Simulation summary

PBEsol run on HfNb3O6 (space group R-3, rhombohedral) finished: K_0 = 147 GPa
rVV10 run on Ga2AlN3 (space group P3m1, trigonal) finished: calculated energy gap = 2.02 eV; vs observed: Ga2AlN3 (alloy, P63mc): band gap 4.09 eV (film, photoluminescence peak)